Computed values

1. Zr4Hf2CB5 (space group No. 156), -3% uniaxial strain along [0001]: PBEsol volume per atom 13.7 Å³/atom
2. NiFe5 (space group No. 187): PBEsol total magnetic moment per atom 0.31 Bohr magnetons per atom
3. Zr5C2P3 (space group No. 166): MACE-MPA-0 (machine-learned potential) C44 138.0 GPa, Poisson's ratio (Voigt–Reuss–Hill average) 0.232, speed of sound (longitudinal, polycrystalline) 7.166 km/s, shear sound speed (polycrystalline) 4.235 km/s, Debye temperature from elastic constants 554.7 K
4. NiCo3Si8 (space group No. 166), at 10 GPa: PET-OMAD-S (machine-learned potential) volume per atom 11.9 Å³/atom
5. SnTaS2 (space group No. 194): PBEsol density of states within about 0.2 eV of the Fermi energy 0.267 states/eV per atom
6. wurtzite zinc telluride, +3% biaxial strain in the (0001) plane, other dimensions held: PBEsol (remark: doubtful) mean electronic dielectric constant ε∞ 9.064, mean long-wavelength refractive index 3.011 [lab value: unstrained ZnTe (cubic, point group -43m, F-43m): refractive index 3.06 (single crystal, at 589 nm); unstrained ZnTe (sphalerite, F-43m): electronic permittivity 7.28]
7. aluminum antimonide (space group No. 63), +1.5% uniaxial strain along [010]: PBEsol min. optical phonon freq. at Γ (imag. as negative) 65.12 cm-1
8. SnAl2SrO6 (space group No. 121): PBE (remark: doubtful: it includes the strain energy of another functional's geometry) formation energy -2.43 eV atom⁻¹
9. VLi2Se2 (space group No. 115): PBEsol total magnetic moment per atom 0.60 Bohr magnetons per atom
10. TaAl2 (space group Fm-3m): r2SCAN formation energy 0.58 eV atom⁻¹
11. PbLiH3 (space group No. 221), on the lattice of LiBaH3: PET-MAD-S 1.6 (machine-learned potential) bulk elastic modulus 23 GPa
12. Ge5S2Se3 (space group No. 166): r²SCAN+rVV10 (remark: doubtful: the gap is so narrow that the bands may be crossed or inverted) calculated direct band gap 0.033 eV
13. MnFe3 (space group No. 221): PBEsol (remark: doubtful) mass density 9.273 g/cm3, avg. NN distance rNN 2.415 Å, lattice constant a 3.415 Å, average distance from the Mn site to its 12 nearest neighbors 2.415 Å
14. baddeleyite titania, -1% biaxial strain in the (010) plane: PBEsol volume per atom 9.5 Å³/atom [lab value: unstrained TiO2 (P21/c): volume 8.68 Å³/atom (diffraction)]
15. MgCdZn2O4 (space group Amm2): vdW-DF-cx direction-averaged hole mass mh (harmonic mean) 0.565 m₀
16. Sn3Pb4Se7 (space group No. 166), +2% biaxial strain in the (0001) plane: LDA volume per atom 27.2 Å³/atom